CuAu-ordered GaP<sub>0.5</sub>As<sub>0.5</sub> / r²SCAN / θ<sub>D</sub> from elastic constants: 409.7 K
BaPbHfZrO6 (Pmmm), -1.5% biaxial strain in the (001) plane / PBEsol / E(ε) − E(0): 6.908 meV/atom / average in-plane stress (tensile positive): -5.090 GPa
MnFePt6 (P4/mmm), -0.8% biaxial strain in the (100) plane / PBEsol / density of states within about 0.2 eV of the Fermi energy: 0.840 states/eV per atom / spin polarization near E<sub>F</sub>: -0.61 % / max. atomic spin moment m<sub>s</sub>: 3.721 μ_B / E(ε) − E(0): 2.123 meV/atom / average in-plane stress (tensile positive): -2.845 GPa
HfMoZrWO<sub>8</sub> (P2) / PBEsol / ΔE<sub>f</sub>: -2.6 eV per atom
hafnium disulfide (Fd-3m), under biaxial strain of -1% in the (111) plane / PBE / electron band mass: 0.31 m_0
CoAl<sub>2</sub> (P-3m1), pressure: 4 GPa / r2SCAN+rVV10 / magnetization M: 0.3 Bohr magnetons per atom
α-pentatantalum trisilicide, under biaxial strain of +0.5% in the (110) plane / PET-MAD-S 1.6 (machine-learned potential) / V/N: 16 A^3/atom; vs experimental value: unstrained Ta5Si3 (I4/mcm): volume = 15.44 Å³/atom (diffraction)
LiNbO3 (C2/m), -2.25% biaxial strain in the (010) plane / PBE / V/N: 12 A^3/atom; vs experimental value: unstrained LiNbO3 (R3c): volume = 10.55 Å³/atom (diffraction)
CaHoPd<sub>2</sub> (Fm-3m) / PBEsol (remark: not the ground state; doubtful) / electronic DOS g(E<sub>F</sub>): 2.388 states/eV per atom
RuAg<sub>2</sub>Co<sub>3</sub> (P3m1) / MACE-MPA-0 (machine-learned potential) / G<sub>H</sub>: 58.44 GPa / Young's modulus (Voigt–Reuss–Hill average): 155.7 GPa / second-order elastic constant C<sub>11</sub>: 278.7 GPa / second-order elastic constant C<sub>12</sub>: 132.6 GPa / second-order elastic constant C<sub>13</sub>: 85.11 GPa / second-order elastic constant C<sub>33</sub>: 242.6 GPa
CoNi<sub>3</sub>B<sub>2</sub> (Fmm2), uniaxial [001] strain of +3%, laterally clamped / PBE / density of states within about 0.2 eV of the Fermi energy: 0.773 states/eV per atom / spin polarization near E<sub>F</sub>: -17.45 % / max. atomic spin moment m<sub>s</sub>: 0.746 μ_B / E(ε) − E(0): 10.15 meV/atom / uniaxial stress (tension positive): 11.79 GPa
beta′-CdAg / TPSS / density of states within about 0.2 eV of the Fermi energy: 0.257 states/eV per atom / mean Fermi speed: 15.05 10⁵ m/s
wurtzite magnesium sulfide (P6<sub>3</sub>mc) / optB88-vdW / V/N: 23 A^3/atom; vs experimental value: MgS (Fm-3m): volume = 17.61 Å³/atom (diffraction)
Sr2SeSO6 (Pm) / SCAN / ΔE<sub>f</sub>: -2.3 eV per atom
Sc2Ru3Cu3C2 (P-4m2) / PBE / softest optical mode frequency at q = 0 (negative if unstable): 37.56 1/cm
Sc<sub>4</sub>YN<sub>5</sub> (R-3m) / LDA / ΔE<sub>f</sub>: -2.2 eV per atom